First-principles data

crystal	space group	system	functional	remark	result	measured
Li8S3O	Pm-3m	+0.75% biaxial strain in the (001) plane	PBEsol+D3(BJ)	-	electron effective mass m* 0.51 m₀	-
zinc-blende InP	F-43m	-	HSE06	-	calculated lowest direct bandgap 1.286 eV	band gap 1.34 eV (zincblende, 300 K, direct)
In$_{3}$BN$_{4}$	P3m1, #156	-	PBEsol	-	heat of formation 0.15 eV atom⁻¹	-
PdIn2Sn2	I4mm	-	PBEsol	-	heat of formation -0.19 eV atom⁻¹	-
I2O5	P21/c	+3% biaxial strain in the (010) plane, other dimensions held	MACE-MPA-0 (machine-learned potential)	-	strain energy per atom 4.254 meV per atom; avg. in-plane stress (+ = tension) 1.181 GPa	-
MoWS4	P-6m2	-1% biaxial strain in the (0001) plane	PBE+D3(BJ)	-	lowest optical-branch frequency at the BZ center (negative for an imaginary mode) 34.57 cm⁻¹	-
PbCaTi$_{2}$O$_{6}$	P4/mmm, #123	-	PBE	-	calculated lowest direct bandgap 2.056 eV	-
CuGaCl$_{4}$	Cmmm, #65	at a pressure of 6 GPa	PBEsol	-	volume per atom 18.4 Å³/atom	CuGaCl4 (P-42c) at ambient pressure: volume 24.90 Å³/atom (288 K, diffraction)
anti-CdI2-type Ti$_{2}$O	P-3m1, #164	(0001) plane strained biaxially by -4.5%	PET-OMAD-S (machine-learned potential)	-	strain energy per atom 48.43 meV per atom; avg. in-plane stress (+ = tension) -15.03 GPa	-
TaVS$_{5}$	Cmmm, #65	-	PBEsol	-	volume per atom 31.1 Å³/atom	-
ordered Mg$_{0.5}$Zn$_{0.5}$Rh$_{2}$O$_{4}$	F-43m, #216	-	PBEsol	-	directional harmonic mean hole mass ⟨1/m$_{h}$*⟩⁻¹ 2.425 m₀	-
hexagonal GeSb$_{4}$Te$_{7}$	-	-	HSE06@PBE	doubtful: the step to a band edge, which was taken from another method's bands, may not hold here	calculated bandgap energy 0.26 eV	GeSb4Te7 (amorphous): optical gap 0.5 eV (film, optical transmission)
ordered Hg$_{0.5}$Zn$_{0.5}$Se$_{0.5}$Te$_{0.5}$	R3m, #160	uniaxial strain ε = -1% along [11-20]	PBE	without LO-TO splitting	highest Γ-point phonon frequency 193 cm⁻¹	-
Y2Sc4InN7	Cm	-	mBJ	-	calculated lowest direct bandgap 1.853 eV	-
Hf$_{2}$CN	P4/mmm, #123	at a pressure of 8 GPa	PBEsol	-	lattice parameter along the a axis 3.187 Å; unit cell dimension c 4.505 Å; ρ$_{calc}$ 13.90 g/cm³; avg. NN distance r$_{NN}$ 2.252 Å; average of the 6 shortest interatomic distances from the Hf site 2.253 Å	-
CrTaS2Se2	P3m1	+1.5% biaxial strain in the (0001) plane	LDA	-	volume per atom 18.1 Å³/atom	-